BaY4Ga4 intermetallic (space group Pmmn) / r2SCAN+rVV10 (remark: the magnetic order is undecided) / total magnetic moment per atom 0.1 μB per atom
Cu5Zr12N18 (space group P-62m) / DFT (PBEsol) / total magnetic moment per atom 0.0 μB per atom
KNbSe2 (potassium niobium selenide) (space group P21/m) / r2SCAN+rVV10 / volume per atom 23 Å^3/atom; vs expt.: KNbSe2 (P63/mmc): volume 22.34 Å³/atom (diffraction)
cubic dysprosia / r2SCAN meta-GGA / shear modulus 68 GPa / modulus of elasticity in tension 177 GPa; vs expt.: shear modulus 64.4 GPa (Mn2O3 type, polycrystal, 298 K, resonance), Young's modulus 170.5 GPa (ceramic, pore-free)
Re2C (rhenium carbide) (space group P63/mmc), (20-23) surface plane / r2SCAN meta-GGA / surface energy per unit area 4.0 J/m²
strontium tellurite (space group P21/c), (1 0 0) surface plane / r2SCAN+rVV10 / VBM depth below vacuum (semi-local functional) 5.69 eV / E_vac − E_CBM (semilocal DFT) 1.64 eV
NiAuAl (space group P4/nmm), (110) surface, no spin / r2SCAN+rVV10 / work function Φ 4.9 eV
CdIn2SnN4 (cadmium indium tin nitride) (space group I-4) / r2SCAN+rVV10 / ρ 6.94 g/cm³ / E_hull (compound itself excluded from the hull) 59 meV/atom / cohesive energy of the solid 3.67 eV per atom
Cu3Zr2N2S3 (space group R3m) / r2SCAN meta-GGA / formation energy per atom -1.1 eV per atom
Cs2LuYSi2S8 (space group P21) / PBEsol ΔSCF / Stokes shift energy of trivalent cerium 0.32 eV
lead pyrotantalate (space group C2) / r2SCAN+rVV10 / calculated Eg (direct) 3.26 eV
LaVC2 (space group Pnma) / r2SCAN meta-GGA / B0 133 GPa
Nb3V7O20 (space group Cm) / r2SCAN meta-GGA (remark: the magnetic order is undecided) / total magnetic moment per atom 0.3 μB per atom
KSr2Ca2N2ClF2 (space group R3m) / the study of doping limits (r2SCAN, against HSE06's band edges) / n-type dopability limit below the conduction-band minimum (CBM) 1.06 eV
Mg6PtO8 (magnesium platinum oxide) (space group Cmcm) / HSE06 hybrid DFT / calculated Eg (direct) 4.46 eV / ρ 5.19 g/cm³ / E_hull (compound itself excluded from the hull) 15 meV/atom
MgSi2B12 (space group Aem2) / r2SCAN meta-GGA / formation energy per atom -0.1 eV per atom
Si39C41 (space group P-4), (1 1 0) surface plane / r2SCAN meta-GGA (remark: may be polar) / surface energy per unit area 3.6 J/m²
Ti3AlN (space group Pm-3m) / r2SCAN meta-GGA / volume per atom 14 Å^3/atom
Ba2WO2N2 (space group C2/m), (001) surface / r2SCAN meta-GGA / E_vac − E_CBM (semilocal DFT) 1.66 eV / VBM depth below vacuum (semi-local functional) 4.62 eV
GaAlS2 (gallium aluminum sulfide) (space group R3m) / r2SCAN+rVV10 / volume per atom 22 Å^3/atom
potassium lanthanum sulfide (space group R-3m), (10-14) surface plane / r2SCAN+rVV10 / ionization potential (IP) 4.9 eV
Ba8Bi2O11 (barium bismuth oxide) (space group P-1) / r2SCAN meta-GGA / total magnetic moment per atom 0.0 μB per atom
PbMgSe2 (lead magnesium selenide) (space group R-3m) / r2SCAN+rVV10 / shear modulus 33 GPa / modulus of elasticity in tension 84 GPa
Ni12In6TaTe12 (space group P21), (010) surface / r2SCAN meta-GGA (remark: on the TaTe3 side of (010), C next to Ta, H to Ni and Ta) / DFT-r2SCAN reaction barrier for CH4 dissociation starting from the free molecule and clean surface 1.11 eV / energy of dissociatively adsorbed CH4 with adjacent fragments, using the r²SCAN functional 0.12 eV / r2SCAN transition-state energy for CH4 dissociation 1.11 eV
Li2WO4 (space group Fd-3m) / r2SCAN meta-GGA / energy gain upon hole self-trapping 0.62 eV / hole polaron level depth (ε_pol − E_VBM) 2.03 eV
Mg2Be6Te3Se5 (space group P1) / r2SCAN+rVV10 / formation energy per atom -0.8 eV per atom
NaCa15Y31GeO64 (space group R3m) / r2SCAN meta-GGA / formation energy per atom -3.6 eV per atom
TiCoGe2 (space group Pbam) / r2SCAN meta-GGA / ρ 7.55 g/cm³ / E_hull (compound itself excluded from the hull) 32 meV/atom / cohesive energy of the solid 4.69 eV per atom / D(EF) 0.56 per eV per atom
CaSn2O5 (calcium tin oxide) (space group Cmcm), (1 1 0) surface plane / r2SCAN meta-GGA / surface energy per unit area 0.8 J/m²
Rh5In4Al (space group P2/m) / r2SCAN meta-GGA / formation energy per atom -0.6 eV per atom
MnFeCo intermetallic (space group P21/m) / r2SCAN meta-GGA / shear modulus 85 GPa / modulus of elasticity in tension 214 GPa
KW3Te3 (space group P63/m), (10-10) surface / r2SCAN+rVV10 / surface energy per unit area 0.3 J/m²